PBE+D3(BJ) predicts that GaB3N3P [Pmm2] has a V/N of 11.8 Å³/atom. revPBE predicts that Ti (titanium) [Fm-3m] has a V/N of 17.7 Å³/atom. Measurements on Ti (P63/mmc) find a volume of 17.66 Å³/atom (diffraction). CHGNet 0.3.0 (machine-learned potential) gives Cs2KInI6 [Fm-3m] a V/N of 51.1 Å³/atom. DFT-PBEsol predicts that MgCd5S6 [P31m] has a V/N of 24.4 Å³/atom. DFT-r2SCAN gives Hf3ZrO8 [P1] a V/N of 11.1 Å³/atom. DFT-r2SCAN gives half-Heusler ThPtSn a V/N of 26.2 Å³/atom. DFT-PBEsol gives MgLuIn3Tl3 [P-4m2] (+1% biaxial strain in the (001) plane) a V/N of 24.7 Å³/atom. GFN1-xTB (tight binding) predicts that hexagonal boron nitride (uniaxially strained by +0.8% along [1-100]) has a V/N of 9.2 Å³/atom. When unstrained BN (P63/mmc) is measured, the volume is 9.04 Å³/atom (diffraction). PW91 gives InBAsSb [P3m1] a V/N of 24.2 Å³/atom. PET-OMAD-S (machine-learned potential) predicts that AuTe2I [Pmma] has a V/N of 29.9 Å³/atom. In experiments on it, the volume is 30.24 Å³/atom (diffraction). SevenNet-l3i5+D3(BJ) (machine-learned potential) gives BiScO3 (bismuth scandate) [P3m1] a V/N of 13.3 Å³/atom. Experimentally, BiScO3 (C2) has a volume of 13.73 Å³/atom (diffraction). DFT-PBE predicts that WO3 (tungsten trioxide) [P4/nmm] has a V/N of 14.3 Å³/atom. In the lab, it shows a volume of 13.83 Å³/atom (diffraction). DFT (LDA) gives Sc2InN3 [P-3m1] (+3% (0001) biaxial strain) a V/N of 11.8 Å³/atom. PET-OMat-S (machine-learned potential) gives pyrite-type SnO2 [Pa-3] a V/N of 11.5 Å³/atom. In experiments on SnO2 (P42/mnm), the volume is 11.97 Å³/atom (diffraction). MEAM (force field) predicts that Fe13Ni3 [P4/mmm] has a V/N of 11.7 Å³/atom. rVV10 predicts that GaB3N2P2 [Pmm2] (at 4 GPa) has a V/N of 12.8 Å³/atom. DFT-r2SCAN predicts that HfWAl [P-6m2] has a V/N of 17.6 Å³/atom. DFT-r2SCAN predicts that YInAlN3 [Imm2] (at a pressure of 4 GPa) has a V/N of 11.7 Å³/atom. DFT-PBE gives IrCoGeSi [P2_1] (+1.5% (001) biaxial strain) a V/N of 13.2 Å³/atom. DFT-PBE gives La5Pb3 [P6_3/mcm] a V/N of 35.5 Å³/atom. DFT-PBEsol gives cubic SRO [Pm-3m] (at a pressure of 3 GPa) (remark: not the ground state) a V/N of 11.8 Å³/atom. In the lab, SrRuO3 (Pnma) at ambient pressure shows a volume of 12.08 Å³/atom (diffraction). DFT-PBEsol predicts that Ca2ZrTiO6 [R3m] has a V/N of 12.7 Å³/atom. DFT-r2SCAN predicts that MgCdHfGeO6 [R3] has a V/N of 11.0 Å³/atom. DFT-PBE predicts that Au3Zn2 [R-3m] has a V/N of 16.9 Å³/atom.